Calculated properties

1. Pb2AlTaO6 (space group P4/mmm): SevenNet-l3i5+D3(BJ) (machine-learned potential) incompressibility 179 GPa
2. BaNbMnBi2 (space group I-4m2): SevenNet-0 (machine-learned potential) cell volume per atom 28.7 Å³ per atom
3. BaHg2Si2Se7 (space group Pc), +1% biaxial strain in the (001) plane: DFT-PBEsol longest Hg bond length in the first coordination shell 2.668 angstrom, perpendicular strain ε⊥ along the (001) normal -0.998 %
4. PtNiGeSi (space group Pmn2_1), ε_[010] = +1%, uniaxial: DFT-PBE cell length a 3.511 angstrom, unit-cell parameter b 5.650 angstrom, cell parameter along the c axis 5.917 angstrom, density 10.03 g/cc, mean NN distance 2.425 angstrom, shortest Ni–neighbor distance in the first coordination shell 2.388 angstrom
5. ordered Mg0.5Cd0.5S (space group R3m): RPBE cell volume per atom 25.7 Å³ per atom
6. Zn2HfSnO6 (space group R3), at 16 GPa: MACE-MPA-0+D3(BJ) (machine-learned potential) cell volume per atom 10.8 Å³ per atom
7. hexagonal K3Sb: DFT-PBEsol cell volume per atom 41.9 Å³ per atom; vs lab value: volume 42.02 Å³/atom (diffraction)
8. TiMoCoAl5 (space group P4/mmm): DFT-PBE cell length a 3.745 angstrom, cell parameter along the c axis 8.381 angstrom, density 4.771 g/cc, mean NN distance 2.648 angstrom, shortest Mo–neighbor distance in the first coordination shell 2.648 angstrom, longest Mo bond length in the first coordination shell 2.862 angstrom